r2SCAN+U+rVV10 gives ordered VOI0.5Br0.5 (space group Pmm2, no. 25) a formation energy per atom of -1.7 eV/atom. DFT (r2SCAN) gives BaMg2NiZn (space group P4/mmm, no. 123) a formation energy per atom of -0.1 eV/atom. DFT (r2SCAN) predicts that SrIrGe (space group P213, no. 198) has a formation energy per atom of -0.7 eV/atom. DFT (r2SCAN) predicts that Li2Ga (space group Cmcm, no. 63) has a formation energy per atom of -0.3 eV/atom. Measurements on Li2Ga (Cmcm) find a formation enthalpy of -0.255 eV per atom (by direct reaction calorimetry). DFT (r2SCAN) predicts that NaCaYCdF8 (space group I-4m2, no. 119) has a formation energy per atom of -3.7 eV/atom. DFT (r2SCAN) gives Hf2PdPt9 (space group P4/mmm, no. 123) a formation energy per atom of -0.8 eV/atom. r2SCAN+rVV10 gives C12H16N2O5 (space group P-1, no. 2) a formation energy per atom of -0.4 eV/atom. DFT (r2SCAN) gives NaSrB5O9 (space group P21/c) a formation energy per atom of -2.7 eV/atom. r2SCAN+rVV10 gives Ba2InCmTe5 (space group Cmc21, no. 36) a formation energy per atom of -1.5 eV/atom. r2SCAN+rVV10 predicts that SrSe (space group R3m, no. 160) has a formation energy per atom of -2.3 eV/atom. As measured, SrSe (Fm-3m) has a formation enthalpy of -1.999 eV/atom (298 K). DFT (r2SCAN) predicts that YTaON2 (space group P-1, no. 2) has a formation energy per atom of -2.2 eV/atom. r2SCAN+U gives CaFe2(PO4)2(OH) (space group Pbam, no. 55) a formation energy per atom of -2.4 eV/atom. DFT (r2SCAN) gives La4Ge5Si2 (space group P2/m, no. 10) a formation energy per atom of -0.8 eV/atom. DFT (r2SCAN) gives La3Pd2Zn2Si4 (space group Immm, no. 71) a formation energy per atom of -0.8 eV/atom. DFT (r2SCAN) gives CaIrGaSn (space group C2/m, no. 12) a formation energy per atom of -0.6 eV/atom. r2SCAN+rVV10 predicts that Rb2Tl3AgBr6 (space group C2/m, no. 12) has a formation energy per atom of -1.2 eV/atom.